As measured, FePd (CuAuI type, P4/mmm) has an ordered moment of 2.85 μB (for Fe). Calculations on iron palladium (FePd) (R-3m, no. 166) with PW91 yield an electronic density of states near the Fermi level (within about 0.2 eV) of 0.928 states/eV per atom, an avg. Fermi velocity v_F of 3.678 10⁵ m/s, a spin polarisation near the Fermi level of -70.31 % and a max. atomic spin moment m_s of 2.996 μ_B. Calculations on Pt3Se4Te2 (P-3m1, no. 164) (P-3m1 site ordering, fraction of unlike pairs = 67%) with PBE+D3(BJ) yield an electronic density of states near the Fermi level (within about 0.2 eV) of 0.356 states/eV per atom and a total-energy difference E − E(ordered P3m1) of 3.007 meV per atom. With DFT (PBE), we obtain for B2 NiAl (Pm-3m) (-2% uniaxial strain along [111]) an electronic density of states near the Fermi level (within about 0.2 eV) of 0.418 states/eV per atom, an avg. Fermi velocity v_F of 7.012 10⁵ m/s, an energy relative to the unstrained structure of 4.784 meV per atom and a σ (uniaxial, tension positive) of -6.348 GPa. Calculations on TaSnO4 (tantalum tin oxide) (Cmmm, no. 65) (external pressure of 3 GPa) with DFT (PBE) yield an electronic density of states near the Fermi level (within about 0.2 eV) of 0.263 states/eV per atom. With revPBE, we obtain for ScRuGe2 (scandium ruthenium germanide) (Fm-3m, no. 225) an electronic density of states near the Fermi level (within about 0.2 eV) of 0.592 states/eV per atom and an avg. Fermi velocity v_F of 4.090 10⁵ m/s. Calculations on Ti2SiGe (C2/m) (-1.2% biaxial strain in the (001) plane) with PBE+SOC yield an electronic density of states near the Fermi level (within about 0.2 eV) of 0.528 states/eV per atom. With DFT-LDA, we obtain for ZnB4In (Pmmm) an electronic density of states near the Fermi level (within about 0.2 eV) of 0.148 states/eV per atom. With DFT (PBEsol), we obtain for CaIn2 (P63/mmc) (+1.5% biaxial strain in the (10-10) plane) an electronic density of states near the Fermi level (within about 0.2 eV) of 0.172 states/eV per atom, an energy relative to the unstrained structure of 2.951 meV per atom and an average in-plane stress (σ_xx + σ_yy)/2 (tensile > 0) of 1.192 GPa. Experimentally, CoPt (P4/mmm) has an ordered moment of 1.7 μB (for Co, on a powder). With DFT (PBEsol), we obtain for intermetallic CoPt (P4/mmm, no. 123) (in the unit cell of PdPt) an electronic density of states near the Fermi level (within about 0.2 eV) of 1.298 states/eV per atom, an avg. Fermi velocity v_F of 3.247 10⁵ m/s, a spin polarisation near the Fermi level of -69.38 % and a max. atomic spin moment m_s of 2.015 μ_B. With DFT (PBEsol), we obtain for intermetallic Ag2Cd (I4/mmm, no. 139) (+1.5% biaxial (001) strain at constant perpendicular cell length) an electronic density of states near the Fermi level (within about 0.2 eV) of 0.291 states/eV per atom, an energy relative to the unstrained structure of 4.784 meV per atom and an average in-plane stress (σ_xx + σ_yy)/2 (tensile > 0) of 2.960 GPa. With DFT (PBEsol), we obtain for AuPO2 (R-3m, no. 166) (remark: doubtful) an electronic density of states near the Fermi level (within about 0.2 eV) of 0.104 states/eV per atom. Calculations on CdPdO2 (cadmium palladium oxide) (P4/mmm, no. 123) with DFT (r2SCAN) yield an electronic density of states near the Fermi level (within about 0.2 eV) of 0.349 states/eV per atom and an avg. Fermi velocity v_F of 3.435 10⁵ m/s. Calculations on hcp Cd (P63/mmc) (+0.75% uniaxial strain along [11-20]) with DFT (PBEsol) yield an electronic density of states near the Fermi level (within about 0.2 eV) of 0.285 states/eV per atom, an avg. Fermi velocity v_F of 11.98 10⁵ m/s, an energy relative to the unstrained structure of 0.155 meV per atom and a σ (uniaxial, tension positive) of 0.484 GPa. With DFT (PBE), we obtain for intermetallic RuCuAl4 (I422, no. 97) (-0.5% axial strain in the [110] direction) an electronic density of states near the Fermi level (within about 0.2 eV) of 0.512 states/eV per atom, an energy relative to the unstrained structure of 0.169 meV per atom and a σ (uniaxial, tension positive) of -0.691 GPa. With DFT (r2SCAN), we obtain for Nb2TaCN2 (Imm2, no. 44) (biaxially strained by -3% in the (001) plane) an electronic density of states near the Fermi level (within about 0.2 eV) of 0.236 states/eV per atom, an energy relative to the unstrained structure of 39.31 meV per atom and an average in-plane stress (σ_xx + σ_yy)/2 (tensile > 0) of -19.96 GPa. Calculations on B2 ZnAu (Pm-3m, no. 221) with WC yield an electronic density of states near the Fermi level (within about 0.2 eV) of 0.235 states/eV per atom. Calculations on CoCuAl3 (P3m1) with DFT (PBEsol) yield an electronic density of states near the Fermi level (within about 0.2 eV) of 0.275 states/eV per atom, a free-carrier plasma energy averaged over all directions of 4.734 eV, an ω_p (basal plane) of 5.127 eV, an intraband plasma frequency ω_p (E ∥ c) of 3.831 eV, a bulk resistivity × MFP, directional mean of 15.32 10⁻¹⁶ Ω m² and a ρλ figure of merit for basal-plane transport of 12.96 10⁻¹⁶ Ω m². With PW91, we obtain for HfTa2C3 (hafnium tantalum carbide) (Immm, no. 71) (-1.5% biaxial (001) strain at constant perpendicular cell length) an electronic density of states near the Fermi level (within about 0.2 eV) of 0.277 states/eV per atom, an energy relative to the unstrained structure of 12.51 meV per atom and an average in-plane stress (σ_xx + σ_yy)/2 (tensile > 0) of -11.82 GPa. Calculations on TiCrC2 (titanium chromium carbide) (R-3m, no. 166) (biaxially strained by +1.6% in the (0001) plane) with DFT-LDA yield an electronic density of states near the Fermi level (within about 0.2 eV) of 0.562 states/eV per atom and an avg. Fermi velocity v_F of 2.654 10⁵ m/s. Calculations on MoTiS2Se2 (P-6m2, no. 187) with PBE+D3(BJ) yield an electronic density of states near the Fermi level (within about 0.2 eV) of 0.375 states/eV per atom. With DFT-LDA, we obtain for intermetallic FePt2Ni (P2/m, no. 10) an electronic density of states near the Fermi level (within about 0.2 eV) of 0.971 states/eV per atom, an avg. Fermi velocity v_F of 3.411 10⁵ m/s, a spin polarisation near the Fermi level of -59.65 % and a max. atomic spin moment m_s of 2.962 μ_B. With DFT (PBE), we obtain for NiSrBaSbO6 (F-43m, no. 216) (remark: doubtful) an electronic density of states near the Fermi level (within about 0.2 eV) of 0.157 states/eV per atom. Calculations on ZrNb2N3 (Immm) (-2% biaxial strain in the (001) plane) with DFT (PBEsol) yield an electronic density of states near the Fermi level (within about 0.2 eV) of 0.348 states/eV per atom, an energy relative to the unstrained structure of 16.08 meV per atom and an average in-plane stress (σ_xx + σ_yy)/2 (tensile > 0) of -11.90 GPa. With DFT (PBE), we obtain for HfZrCr3N5 (hafnium zirconium chromium nitride) (Imm2, no. 44) (in the unit cell of HfZrTi3N5) an electronic density of states near the Fermi level (within about 0.2 eV) of 0.305 states/eV per atom, a spin polarisation near the Fermi level of -1.52 % and a max. atomic spin moment m_s of 2.730 μ_B.